Calculated properties

r²SCAN run on Cu₂SnY [No. 225] finished: volume per atom = 17.9 A^3/atom
GGA-PBEsol run on monoclinic Ga₂S₃, pressure: 4 GPa finished: volume per atom = 19.5 A^3/atom; vs experimental value: Ga2S3 (Cc) at ambient pressure: volume 21.34 Å³/atom (294 K, diffraction)